Simulation summary

Formula, Symmetry, System, Method, Remark, Result, experiment
Ge3C, #156, "neutral V_C, 36-atom cell, Ge-rich", DFT (PBE), -, formation energy -0.7 eV, -
Mn12Si3Ge, #221, -, MACE-MPA-0 (machine-learned potential), -, shear modulus (VRH average) 79.98 GPa; VRH Young's modulus 203.4 GPa; Γ-point frequency of the computational cell's topmost phonon branch 317.8 cm^-1; mixing enthalpy with respect to Fm-3m Mn3Si and Fm-3m Mn3Ge 4.126 meV/atom, -
MoAl12, #204, -, DFT (PBE), -, unit cell dimension a 7.584 Å, a = 7.575 Å (body-centred cubic)
Hf2GeSiO8, #119, "Ta_Ge, 1 in 4", DFT (PBE), -, total magnetic moment per cell 1 μB; maximum site-projected spin moment 0.584 μB, -
Si3C2Ge, #119, -, DFT-LDA, -, average DOS within approximately ±0.4 eV of the Fermi level 0.192 states/eV per atom, -
CoNiSi2, #4, "(001) surface, 4.5 Å film", SevenNet-0 (machine-learned potential), -, specific surface energy 1.0 J/m2, -
InSb2Se4Br, -, sheet, r2SCAN meta-GGA, -, EA 4.3 eV, -
CaZnHf2O4F4, #8, -, DFT (PBE), -, volume per atom 12 Å3/atom, -
Ga6Al12P3Si2As13, P31m, close pair, DFT-LDA, doubtful, total magnetic moment per cell 0.373 μB; maximum site-projected spin moment 0.038 μB, -
FeTi2S4, #12, -, r2SCAN meta-GGA, -, average DOS within approximately ±0.2 eV of the Fermi level 0.482 states/eV per atom, -
CeO2, #141, -, DFT (PBE), -, unit cell dimension a 4.318 Å; c 11.78 Å; density ρ 5.206 g/cm³; average nearest-neighbor distance ⟨dNN⟩ 2.250 Å; minimum interatomic distance 2.250 Å, "CeO2 (fluorite, Fm-3m): density = 7.13 g/cm³"
IrSn2, #225, "(111) surface, 11.0 Å film", DFT (PBEsol), -, specific surface energy 0.9 J/m2, -
SnSiSSe3, -, 2D slab, HSE03, doubtful, valence band maximum below the vacuum level 6.2 eV, -
beta-MoTe2, -, "2D slab, 1 layer", r2SCAN+rVV10, -, work function φ 4.7 eV, "MoTe2 (1T' (monoclinic), P21/m): work function = 4.5 eV (film, UPS)"
Sb2SSeTe, P21/m, "(010) surface, 4.1 Å film", DFT (PBEsol), -, valence band maximum below the vacuum level 5.3 eV, -
Ga2NP, P3m1, "Ge substituting for Ga (next to 1 N), 1 in 18", AM05, -, average DOS within approximately ±0.4 eV of the Fermi level 0.061 states/eV per atom, -
RhCuAl4, #97, -, PET-MAD-S 1.6 (machine-learned potential), -, shear modulus (VRH average) 18.33 GPa; VRH Young's modulus 52.17 GPa; elastic tensor component C11 139.7 GPa; elastic tensor component C12 133.4 GPa; elastic tensor component C13 82.94 GPa; elastic tensor component C33 143.3 GPa, -
β-MoSi2, #180, -, PET-MAD-S 1.6 (machine-learned potential), -, formation energy from the elements -0.4 eV atom⁻¹, "MoSi2 (I4/mmm): formation enthalpy = -131 kJ/mol (298 K, thermochemical tables)"
WSSe, #8, "2D slab, 3 layers", optB88-vdW, doubtful, EA 4.1 eV, -
high-temperature clinoenstatite (MgSiO3), #15, "(001) surface, 4.9 Å film", HSE06@PBE, -, EA 2.0 eV, -
CuI, #156, -, DFT-LDA, -, calculated energy gap 1.6 eV, CuI (F-43m): band gap = 2.95 eV (298 K)
FeB-type TiSi, #62, "(010) surface, 5.5 Å film", DFT-LDA, -, average DOS within approximately ±0.2 eV of the Fermi level 0.628 states/eV per atom, -
fcc Ni, -, "Cd_Ni, 1 in 27", DFT (PBEsol), -, average DOS within approximately ±0.4 eV of the Fermi level 1.493 states/eV per atom; spin polarization near the Fermi level -65.49 %; total magnetic moment per cell 15.87 μB; maximum site-projected spin moment 0.691 μB, -
MgGeBr6, R3, "sheet, 2 layers", r2SCAN meta-GGA, doubtful, electron effective mass 0.96 m_e, -
ZrSn2GeSi2N8, #6, -, DFT (PBE), -, average distance from Sn to its 4 nearest neighbors 2.045 Å; average distance from Zr to its 4 nearest neighbors 2.070 Å, -
Mg2CdSnO4, #6, "Ag_Mg (site 1 of 2), 1 in 8", MS2, doubtful: it includes the strain energy of another functional's geometry, substitutional energy 4.7 eV, -
α-CuAlCl4, -, "Sn_Al, 1 in 4", DFT (PBEsol), -, c 10.28 Å; mean dopant–neighbour distance over the 4 closest atoms 2.549 Å; per-atom volume change ΔV/V0 5.889 %, -
AgBiSCl2, #63, "(100) surface, 6.0 Å film", PBE0@PBE, -, calculated energy gap 3.7 eV, -
Zr, Fm-3m, "(001) surface, 9.1 Å film", DFT (PBE), -, average DOS within approximately ±0.2 eV of the Fermi level 1.972 states/eV per atom, -
MoSSe, P3m1, -, r2SCAN meta-GGA, -, calculated largest energy gap near the Fermi level 0.638 eV; calculated energy gap between occupied and unoccupied states 0.638 eV, "MoSSe (P3m1): band gap = 1.96 eV (film, 1 layer, 13 K, scanning tunnelling spectroscopy)"
HfTiSi2, #26, "(010) surface, 5.1 Å film", r2SCAN+D3(BJ)-ATM+SOC, -, average DOS within approximately ±0.2 eV of the Fermi level 1.008 states/eV per atom, -
Cd2ZnSeTe2, Imm2, "(010) surface, 6.5 Å film", PBE0@PBE, -, EA 3.3 eV, -